Calculated properties

Q: What does DFT-r2SCAN give for HoMnO3 in P6_3cm?
A: The volume per atom is 12.2 Å^3/atom.
As measured, HoMnO3 (P63cm) has a volume of 12.43 Å³/atom (diffraction).